Computed values

Compound  Symmetry  System  observed  Functional  Theoretical band gap with SOC [eV]
vacancy-ordered double perovskite cesium hexaiodoplatinate  -  gap: HSE06, wavelength: 589, thickness: 500  band gap 1.3 eV (powder, experimental gap)  HSE06, changed by as much as spin-orbit coupling changes PBE's  1.08
zinc telluride  -  gap: HSE06, wavelength: 589, thickness: 500  band gap 2.2 eV (sphalerite)  HSE06, changed by as much as spin-orbit coupling changes PBE's  2.04
Rb2HgTe2  Ibam, no. 72  gap: HSE06, wavelength: 589, thickness: 500  -  HSE06, changed by as much as spin-orbit coupling changes PBE's  1.86
IrTe6Br3  R-3c, no. 167  gap: HSE06, wavelength: 589, thickness: 500  -  HSE06, changed by as much as spin-orbit coupling changes PBE's  1.37